{"compound": "Sr2TiNbO6", "space_group": "P4/mmm", "system": "-1.5% biaxial strain in the (001) plane", "method": "MACE-MPA-0 (machine-learned potential)", "remark": "without LO-TO splitting", "highest-frequency Γ mode without LO–TO splitting [cm⁻¹]": 719}
{"compound": "GaAs", "system": "+0.8% [110] uniaxial strain", "method": "bond-order (force field)", "remark": "without LO-TO splitting", "highest-frequency Γ mode without LO–TO splitting [cm⁻¹]": 304, "measured": "unstrained GaAs (F-43m): highest zone-centre phonon 269 cm⁻¹ (far-infrared ellipsometry)"}